Calculated properties

r2SCAN predicts that Fe6Ga2B (#189) has a formation energy from the elements of -0.1 eV per atom.

r2SCAN gives CaAg2 (#74) a formation energy from the elements of -0.3 eV per atom. When it is measured, the formation enthalpy is -72.31 kJ/mol, or -0.2498 eV/atom (KHg2 type, solution calorimetry).